CsYbSe2 (P63/mmc): theory against experiment

### Volume
| source | value | notes |
|---|---|---|
| GGA-PBEsol | 30.16 Å³/atom | calculated |
| r²SCAN | 31.33 Å³/atom | calculated |
| HSE | 31.28 Å³/atom | calculated |
| r2SCAN+rVV10 | 31.4 Å³/atom | calculated |
| PET-OMat-S (machine-learned potential) | 31.93 Å³/atom | calculated |
| experiment | 30.84 Å³/atom | 153 K, diffraction |

### Lattice constant a
| source | value | notes |
|---|---|---|
| HSE | 4.172 Å | calculated |
| experiment | 4.148 Å | single crystal, 298 K, single-crystal X-ray diffraction |
| experiment | 4.147 Å | hexagonal delafossite-type, AA stacking, single crystal, 100 K, single-crystal X-ray diffraction |
| experiment | 4.154 Å | tabulated as the in-plane octahedron edge |

### Bulk modulus
| source | value | notes |
|---|---|---|
| r2SCAN+rVV10 | 37.6 GPa | calculated |
| experiment | 45.8 GPa | powder, 295 K, synchrotron XRD in a diamond anvil cell |